{"compound": "C", "space_group": "R-3", "method": "GFN1-xTB (tight binding)", "theoretical min. direct gap [eV]": 4.627, "observed": "C (diamond): smallest direct gap = 7.3 eV (E0' transition)"}
{"compound": "TiRuTe", "space_group": "F-43m", "system": "+3% biaxial strain parallel to (111)", "method": "PET-OMAD-S (machine-learned potential)", "volume per atom [Å³ per atom]": 19.2}
{"compound": "Li4TeO5", "space_group": "P-1", "system": "-3% biaxial strain parallel to (010)", "method": "GGA-PBEsol", "theoretical min. direct gap [eV]": 3.124}
{"compound": "CoCuAl", "space_group": "F-43m", "method": "SevenNet-0 (machine-learned potential)", "lowest Γ-point phonon frequency excluding acoustic modes (imaginary reported as negative) [cm-1]": 197.2}
{"compound": "CrSSe", "space_group": "P3m1", "system": "-4.5% biaxial strain parallel to (0001)", "method": "GGA-PBEsol", "theoretical energy band gap [eV]": 0.00}
{"compound": "InGa2N3", "space_group": "P3m1", "system": "-2% biaxial strain parallel to (0001)", "method": "GGA-PBEsol", "energy difference ΔE with respect to the unstrained lattice [meV per atom]": 11.88, "average in-plane stress (σxx + σyy)/2 (tensile > 0) [GPa]": -7.235}
{"compound": "Pb2ZrSnO6", "space_group": "Amm2", "method": "r²SCAN", "volume per atom [Å³ per atom]": 14.3}
{"compound": "Zn6S4SeTe", "space_group": "P3m1", "method": "HSEsol", "theoretical energy band gap [eV]": 1.12}
{"compound": "TiSnSe4", "system": "sheet, +0.8% biaxial strain in its plane", "method": "GGA-PBE", "DOS near EF (about ±0.2 eV) [states/eV per atom]": 0.204, "energy difference ΔE with respect to the unstrained lattice [meV per atom]": 1.328, "mean in-plane stress (σxx + σyy)/2 (negative in compression) [N/m]": 0.562}
{"compound": "NbNO", "space_group": "I4_1md", "system": "+1% [110] uniaxial strain", "method": "PET-OMat-S (machine-learned potential)", "energy difference ΔE with respect to the unstrained lattice [meV per atom]": 0.646, "uniaxial tensile stress (negative in compression) [GPa]": 1.528}
{"compound": "brookite TiO2", "system": "-0.5% [010] uniaxial strain", "method": "Buckingham (force field)", "volume per atom [Å³ per atom]": 10.6, "observed": "unstrained TiO2 (Pbca): volume = 10.72 Å³/atom (diffraction)"}
{"compound": "HfMo2N3", "space_group": "Cm", "method": "WC", "remark": "doubtful: it includes the strain energy of another functional's geometry", "formation energy [eV/atom]": -0.91}